First-principles data

Task: estimate the PBEsol result for AgSn2Bi (P21/m).
Answer: volume 25.0 Å³ per atom

Task: estimate the PBEsol result for BaPtP₆ (C2/m).
Answer: volume 21.8 Å³ per atom

Q: What does PET-MAD-S 1.6+D3(BJ) (machine-learned potential) give for GeCl₃F₃Si (C2/m) (at 4 gigapascals)?
A: The volume is 18.8 Å³ per atom.

Q: What does optB88-vdW give for WC-type RuB (-1.6% strain applied along the [112̄0] axis)?
A: The volume is 10.2 Å³ per atom.

Q: What does PBEsol give for Cd₃SbBr₃ (Pm3̄m) (-1.2% equibiaxial strain in (111))?
A: The volume is 27.3 Å³ per atom.

Task: estimate the PBEsol result for Mo₄Cu₃ (Fmmm) (+3.6% strain applied along the [001] axis).
Answer: volume 13.8 Å³ per atom

Task: estimate the EAM (force field) result for Au.
Answer: volume 17.0 Å³ per atom
Experiment gives it a volume of 16.88 Å³/atom (293 K, diffraction).

Q: What does PBEsol give for Fe5CoPd2Ni2 (P4/mmm) (-2% biaxial strain in the (001) plane)?
A: The volume is 11.6 Å³ per atom.

Q: What does PBEsol give for MnRhCoSi (F4̄3m) (-3% equibiaxial strain in (001))?
A: The volume is 11.8 Å³ per atom.

Task: estimate the r2SCAN result for MnRhCoGe (F4̄3m).
Answer: volume 12.8 Å³ per atom

Task: estimate the MACE-MPA-0 (machine-learned potential) result for Zr₂Ni₂GeSb (I4̄2d).
Answer: volume 18.1 Å³ per atom

Q: What does r2SCAN give for Ru₁₁Si₅ (Pm3̄m)?
A: The volume is 13.1 Å³ per atom.

Q: What does r2SCAN give for Ti₅W (Amm2)?
A: The volume is 16.9 Å³ per atom.

Q: What does PET-OMat-S (machine-learned potential) give for Ca₅Ga₂P₄ (Cmce) (at 8 gigapascals)?
A: The volume is 23.0 Å³ per atom.

Task: estimate the SevenNet-l3i5 (machine-learned potential) result for Ba₄Zn₂PNAs₂ (Pm) (-1% equibiaxial strain in (001)).
Answer: volume 29.7 Å³ per atom

Q: What does r2SCAN give for Ca₂NbN₃ (C2/c) (-1% equibiaxial strain in (010))?
A: The volume is 15.5 Å³ per atom.